Computed values

Calculations on cadmium gallium telluride (CdGa2Te4) in No. 82 (same cell size and shape as CdIn2Te4) with GGA-PBE yield a calculated smallest direct gap of 0.785 eV. Calculations on half-Heusler ScPdSb in No. 216 with r2SCAN+rVV10 yield a calculated smallest direct gap of 1.269 eV. With GW (G0W0@PBE), we obtain for c-boron arsenide ((001) in-plane biaxial strain of -1.6%) a calculated smallest direct gap of 4.026 eV. As measured, unstrained BAs (F-43m) has a smallest direct gap of 4.12 eV (298 K, ellipsometry). Calculations on ordered CsPbCl1.5Br1.5 in No. 8 ((100)-plane biaxial strain: +1.6%, cell clamped out of plane) with HSE06@PBE yield a calculated smallest direct gap of 2.339 eV. In the lab, unstrained CsPbCl1.5Br1.5 (alloy, Pnma) shows a band gap of 2.72 eV. Calculations on a two-dimensional crystal of ordered MoSe1.5Te0.5 with HSE06@PBE yield a calculated smallest direct gap of 1.800 eV. Calculations on 6H-silicon carbide in No. 186 with GGA-PBEsol yield a calculated smallest direct gap of 3.016 eV. Measurements on SiC (3C, F-43m) find a smallest direct gap of 6.0 eV (298 K). With PBE0@PBE, we obtain for GeSi2O6 in No. 5 ((001) in-plane biaxial strain of +0.75%) a calculated smallest direct gap of 7.445 eV. With GLLB-SC, we obtain for TiSi2O6 in C222 (on the lattice of SnSi2O6) a calculated smallest direct gap of 6.601 eV.